Calculated properties

ScBi3V2O9 [C2/m] / DFT-PBEsol / crystal density: 8.160 g/cm³ / nearest-neighbor distance averaged over all atoms: 1.991 angstrom / unit-cell parameter a: 16.84 angstrom / b-axis length: 5.473 angstrom / cell parameter along the c axis: 4.065 angstrom / β (conventional cell): 94.41 deg
In7N2P2Sb3 [R3m] / WC / N(E) within ~0.4 eV of EF: 0.137 states/eV per atom
Al2Ag2NiRhTi2 [F222, No. 22] / DFT-PBEsol / N(E) within ~0.4 eV of EF: 0.708 states/eV per atom / energy relative to the ordered P-4m2 structure: 79.25 meV atom⁻¹
Hg2CdS2Se [R3m, No. 160] / DFT-r2SCAN / unit-cell parameter a: 4.249 angstrom / cell parameter along the c axis: 31.18 angstrom / crystal density: 6.712 g/cm³ / nearest-neighbor distance averaged over all atoms: 2.578 angstrom / shortest bond length from S to its first coordination sphere: 2.553 angstrom / distance from S to its farthest first-shell neighbor: 2.585 angstrom
In4CuAu2 [R-3m, No. 166] / PET-OMat-S (machine-learned potential) / lowest optical-branch frequency at the BZ center (negative for an imaginary mode): 43.65 cm-1
WY2 [I4/mmm, No. 139], external pressure of 8 GPa / AM05 / calculated energy band gap: 0.00 eV
AgAuY [I4mm, No. 107] / DFT-HSE06 / N(E) within ~0.2 eV of EF: 0.301 states/eV per atom / Fermi-surface average of vF: 7.378 10⁵ m/s
Al2InTlPo4 [I422, No. 97] / DFT-r2SCAN / volume: 33.6 Å³/atom
Ga4CdAs4Se [Cm, No. 8] / B3LYP / calculated smallest direct gap: 1.338 eV
Ti2ZrSe6 [C2/m, No. 12], (001) in-plane biaxial strain of +1% / rev-vdW-DF2 / volume: 23.9 Å³/atom
TiBaSe3 [P63/mmc, No. 194] / DFT-r2SCAN / calculated energy band gap: 0.00 eV; vs lab value: band gap = 0.2 eV (polarised FTIR transmission)
HgGaCl4 [P-1], at 4 GPa / HSE06+D3 / calculated energy band gap: 3.82 eV
MnOs6Ga6 [Immm], on the lattice of MnFe6Ga6 / DFT-r2SCAN / N(E) within ~0.4 eV of EF: 0.748 states/eV per atom / spin polarisation of the electronic states near the Fermi level: -2.27 % / highest spin magnetic moment among all atomic sites: 4.133 Bohr magnetons
KSnH [P21/m] / DFT-HSE06 / calculated energy band gap: 0.88 eV
Nb2Sn2O7 [C2/m, No. 12] / DFT (LDA) / directional harmonic mean hole mass ⟨1/mh*⟩⁻¹: 0.617 mₑ
PdHfZr2Si4 [Pm, No. 6], uniaxial [100] strain of +2.4% / DFT-r2SCAN / N(E) within ~0.2 eV of EF: 0.415 states/eV per atom / E_strained − E_unstrained: 2.060 meV atom⁻¹ / uniaxial tensile stress (negative in compression): 1.162 GPa